compound  symmetry  system  method  remark  result  experimental value
PbO  -  2D slab, biaxial strain ε_∥ = +1.5%  PW91  -  electron affinity 2.1 eV  -
Mo6C5  C2/m  +0.8% biaxial strain in the (001) plane  LAK  -  volume 12 Å³ per atom  -
NaScO2  I41/amd  pressure: 6 GPa  DFT (PBEsol)  -  change in volume -4.391 %  -
L12 Fe3Ga  -  spin-polarized, FM  DFT (r2SCAN)  -  volume 12 Å³ per atom  Fe3Ga (Pm-3m): volume 12.45 Å³/atom (diffraction)
Ga2Al2SiO8  Cm  -  DFT (PBEsol)  -  mean electron effective mass 0.36 electron masses  -
CoFe  R-3m  -  WC  -  net magnetic moment 2.1 μB per atom  CoFe (CsCl type (B2), Pm-3m): saturation moment per atom 2.35 μB (atomically ordered)
Co2InCu  Cm  -  BLYP  doubtful: it includes the strain energy of another functional's geometry  formation energy 0.3 eV per atom  -
Y2ScAlO6  P-6m2  +1% biaxial strain in the (0001) plane, other dimensions held  DFT-LDA  -  energy relative to the unstrained cell 3.149 meV/atom; mean in-plane stress, positive in tension 4.041 GPa  -
PbHgTe2  R-3m  pressure: 3 GPa  DFT (PBEsol)  -  density of states within about 0.2 eV of the Fermi level 0.344 states/eV per atom; mean Fermi velocity 7.793 10⁵ m/s  -
ordered W0.75Mo0.25  P2/m  under uniaxial strain of -1.5% in the [100] direction  DFT-LDA  -  density of states within about 0.2 eV of the Fermi level 0.501 states/eV per atom; uniaxial stress, positive in tension -5.747 GPa  -
ThPt3  Pm-3m  -  SevenNet-0 (machine-learned potential)  -  shear modulus (Hill average) 37.64 GPa; Young's modulus (Hill average) 105.4 GPa; elastic constant C11 226.6 GPa; elastic constant C12 150.0 GPa; elastic constant C44 37.20 GPa; Poisson's ratio (Hill average) 0.400  -
InC  Fm-3m  -  rSCAN  -  density of states within about 0.2 eV of the Fermi level 0.505 states/eV per atom; mean Fermi velocity 7.992 10⁵ m/s  -
demicheleite-(Cl) (BiSCl)  Pnma  +3% (001) biaxial strain  r²SCAN+D4  -  calculated band gap 2.0 eV  unstrained BiSCl (Pnma): band gap 1.89 eV (experimental value quoted from Springer Materials)
Ta2NbSi6  C222  -  DFT (r2SCAN)  -  density of states within about 0.2 eV of the Fermi level 0.312 states/eV per atom  -
WTeO6  P4mm  -  vdW-DF-cx  doubtful: it includes the strain energy of another functional's geometry  formation energy -1.5 eV per atom  -
ordered In0.5Al0.25Ga0.25S0.25Se0.75  P3m1  under uniaxial strain of +0.8% in the [1-100] direction  HSE06@PBE  -  calculated band gap 1.3 eV  -